Relaxed structures from a DFT study of B on O's site in La2O3 (P-3m1)

They can include metastable forms and reference structures, such as a clean host or a free molecule. Learned potentials proposed many of the starting structures, and made any amorphous part.

A periodic cell (BLa24O35, charge +2, atomic moments summing to 0.6 μB), relaxed in r2SCAN with forces of up to 0.29 eV/Å left:
60
Lattice="7.8705 0 -6.1266 -3.9353 6.8161 -6.1266 3.9353 6.8161 6.1266" pbc="T T T"
O 1.928 5.822 -8.461
O 5.936 5.689 -8.267
O 3.894 9.066 -8.323
La 3.904 4.623 -7.689
La 5.939 7.953 -7.588
La 2.049 7.915 -7.385
B 7.71 0.457 -6.206
O 5.615 3.611 -6.158
O 1.966 3.463 -6.06
O 0.052 6.755 -6.13
O 3.893 6.778 -6.137
O 1.92 10.158 -6.123
O 5.862 10.214 -6.066
O 6.611 0.832 -5.26
La 3.884 2.349 -4.733
La 7.845 9.124 -4.665
La 5.85 12.319 -4.706
La 8.184 2.437 -4.578
La 5.811 5.645 -4.631
La 3.922 9.075 -4.586
La 1.896 5.584 -4.5
La -1.886 5.654 -4.548
La 0.072 9.148 -4.514
O 7.87 4.642 -4.01
O 5.89 7.927 -4.024
O 3.852 11.345 -4.006
O 7.898 11.394 -4.041
O 3.855 4.519 -3.893
O 1.98 7.881 -3.927
O -1.831 7.957 -3.837
O -0.01 4.317 -3.706
O 4.213 2.164 -2.378
O 7.705 9.174 -2.263
O 5.857 5.638 -2.177
O 9.753 5.667 -2.167
O 3.921 9.1 -2.159
O 1.999 12.543 -2.205
O 1.923 5.608 -2.067
O 0.042 9.137 -2.07
La 5.842 7.907 -1.592
La 3.933 11.397 -1.576
La 2.231 1.108 -1.504
La 3.942 4.457 -1.498
La 7.802 4.52 -1.534
La 1.953 7.9 -1.517
La 9.522 7.943 -1.53
La 0.022 11.42 -1.53
La -0.056 4.567 -1.356
O -0.022 1.645 -1
O 0.01 6.765 -0.089
O 3.932 6.847 0.022
O 7.71 6.891 -0.046
O 2.091 10.309 0.011
O 2.178 3.375 0.062
La 3.915 9.098 1.268
La 2.01 5.76 1.537
La 5.873 5.778 1.509
O 3.946 4.609 2.211
O 1.995 8.044 2.194
O 5.833 8.087 2.234
